Calculated properties

crystal; space group; theory; E_f [eV per atom]; experiment
ZnTe (zinc telluride); Pa-3; r2SCAN+rVV10; -0.4; ZnTe (F-43m): formation enthalpy -28.1 kcal/mol (298 K)
Sc2GeSe; P4/nmm; DFT-r2SCAN; -1.4; -
Ca2Ge (dicalcium germanide); P-62m; DFT-r2SCAN; -0.7; -
Li2CuO2; Immm; r2SCAN+U+rVV10; -1.6; formation enthalpy -778.2 kJ/mol (powder, 298 K, oxide melt drop solution calorimetry)
Ba4Sr12LaAsS16; P-1; r2SCAN+rVV10; -2.4; -
Zr3Pt4; R-3; DFT-r2SCAN; -1.2; -
KTi7C26S14; P3; r2SCAN+rVV10; -0.7; -
Li4CaO; I4/mmm; DFT-r2SCAN; -1.0; -
YSn2Ge; Cmcm; DFT-r2SCAN; -0.5; -
CsSc3O5; Amm2; DFT-r2SCAN; -3.4; -
brookite titanium dioxide; Pbca; r2SCAN+U; -3.3; formation enthalpy -941.8 kJ/mol, or -3.254 eV/atom (brookite, 298 K)
Ba2SiSe2S2; P21/m; r2SCAN+rVV10; -1.8; -
Ti22WO48; P2/m; r2SCAN+U; -3.1; -
Rb4SrO2(O2); Cccm; DFT-HSE06; -1.3; -
Fe5Al4Si; P4/mmm; DFT-r2SCAN; -0.2; -
Na2BiNbO6; P21/c; DFT-r2SCAN; -2.0; -
Na2Zn2Al7P9; R3m; r2SCAN+rVV10; -0.7; -
HfNbC2; R-3m; DFT-PBEsol; -0.8; -
InBAs2; I-42d; r2SCAN+rVV10; -0.1; -
Be2Al3As3Te2; Imm2; DFT-PBEsol; -0.4; -
V7Si16; F222; DFT-r2SCAN; -0.4; -
HgIF; P21/m; HSE06+D3; -0.9; -
AgMg2InTe4; I-42m; r2SCAN+rVV10; -0.7; -
Sr2ZrTiN4; P4/nmm; DFT-r2SCAN; -1.6; -